monoclinic ordered Al<sub>0.5</sub>In<sub>0.5</sub>N (space group Cm, #8); PBE; volume 13.1 Å³ per atom
hexagonal ScFe<sub>4</sub>Ag<sub>2</sub>In<sub>2</sub> (space group P6<sub>3</sub>/mmc, #194); PBE; largest spin moment on one atom 2.380 μB
trigonal TiSn<sub>3</sub>S<sub>5</sub>Se<sub>3</sub> (space group P3m1, #156); PBE+D3(BJ); lattice constant a 3.657 Å; lattice constant c 23.46 Å; density 4.897 g/cm³; mean distance to the nearest neighbour 2.576 Å; shortest distance from Sn to its first shell of neighbours 2.577 Å; longest distance from Sn to its first shell of neighbours 2.677 Å
orthorhombic SnC (space group Imm2, #44); r²SCAN (remark: doubtful: it includes the strain energy of another functional's geometry); formation energy 1.04 eV per atom
LiF; PBE+D4; volume 8.3 Å³ per atom; vs experiment: volume 8.17 Å³/atom (diffraction)
Fe2GaN (space group P21), +1% biaxial strain in the (010) plane; PBEsol; longest distance from Ga to its first shell of neighbours 2.194 Å; strain normal to the (010) plane -0.881 %
Ga3AlAs4 (space group P3m1); LDA; electron effective mass 0.05 electron masses
Pb2HfSnO6 (space group P4/mmm); PBE; formation energy -1.96 eV per atom